| Formula | Symmetry | System | Method | Average volume per atom [Å^3/atom] | measured |
|---|---|---|---|---|---|
| Ir19Al17Si25 | I-4m2 | - | r²SCAN | 15.1 | - |
| Ba2InPaO6 | R-3, no. 148 | - | r²SCAN | 16.0 | - |
| Hf3PdPtAuAl2Sb | P3m1 | - | r²SCAN | 20.4 | - |
| CH4S6 | R3 | - | r2SCAN+rVV10 | 18.0 | - |
| BiMgNbO6 | P-421m | - | r²SCAN | 12.1 | - |
| GaAl2BC3 | P63mc | - | r2SCAN+rVV10 | 11.5 | - |
| Ra5Hf12N18 | P-31m, no. 162 | - | r²SCAN | 14.9 | - |
| Li2HgCl4 | Fd-3m | - | r2SCAN+rVV10 | 21.4 | - |
| ordered AcSb0.5P0.5 | P63/mmc, no. 194 | - | r2SCAN+rVV10 | 35.2 | - |
| Ni3Cr2Te4 | P42/m, no. 84 | - | r²SCAN | 20.0 | - |
| K4Ba5Pt4Zn4C12 | P-3m1, no. 164 | non-spin-polarized | r2SCAN+rVV10 | 23.0 | - |
| LaYCo | Immm, no. 71 | - | r²SCAN | 27.2 | - |
| Lu3MgAs3Te | P-3m1, no. 164 | - | r2SCAN+rVV10 | 24.7 | - |
| YIrZn | Pnma | - | r²SCAN | 18.8 | - |
| V5S8 | C2/m, no. 12 | - | r²SCAN | 19.2 | - |
| Ba2Ca3C3P2 | Pnma, no. 62 | - | r²SCAN | 22.6 | - |
| NiAl2GeO6 | R3, no. 146 | - | PBE0 | 9.0 | - |
| Sr2BeS3 | Pnma | - | HSE | 22.1 | - |
| NiPtP4 | P-1, no. 2 | - | r2SCAN+D4 | 15.6 | - |
| orthorhombic GeS | Pnma | - | HSE | 21.9 | volume 20.48 Å³/atom (diffraction) |
| GaNb4S9 | P3m1 | - | r2SCAN+rVV10 | 25.9 | - |
| Ni3Ge2 | R-3m, no. 166 | - | r²SCAN | 12.9 | - |
| Ni18Rh2O21 | C2/m, no. 12 | - | r2SCAN+U | 9.4 | - |
| Nb4TlS2 | I4/mmm | - | r²SCAN | 19.7 | - |
| O3-type KCrO2 | - | - | r2SCAN+U | 12.0 | volume 11.97 Å³/atom (diffraction) |
| K5Mn2O8(O2)2 | P-1, no. 2 | - | r²SCAN | 16.3 | - |
| La2Bi9SnO2Se7 | Cm, no. 8 | - | r2SCAN+rVV10 | 28.9 | - |
| Hf2ZrNi2 | C2/m, no. 12 | - | r²SCAN | 17.6 | - |
| Sc2Fe2I | P63/mmc, no. 194 | - | r²SCAN | 20.3 | - |
| Re3CoSi4 | R3 | - | r²SCAN | 13.0 | - |
| Sr3PbMn4O10 | Pmn21 | - | r2SCAN+U | 12.7 | - |
| RbC9 | P63/mmc, no. 194 | - | r²SCAN | 13.5 | - |